According to HSE06@PBE, Hf3S5Se (space group P3m1) has a calculated widest gap near the Fermi level of 1.272 eV and a calculated gap between filled and empty levels of 1.272 eV. In the lab, Hf3S5Se (alloy, P-3m1) shows a band gap of 1.73 eV (300 K, optical absorption edge). According to RPBE, Mo incorporated on the Ta sublattice (6-fold site) in Ti3Ta3Al2C4 (space group P-3m1, No. 164) (1 in 12) (remark: doubtful: it includes the strain energy of another functional's geometry) has a substitution energy of 1.10 eV. According to DFT (PBE), the (11-20) surface of ZnSiP2 (space group P3m1) (5.7 Å film) has a work function of 5.42 eV. At the DFT (LDA) level, Ni incorporated on the Cd sublattice (site 2 of 3) in Mg2ZnCd3O6 (space group Cm, No. 8) (1 in 6) shows a calculated gap between filled and empty levels of 0.000 eV.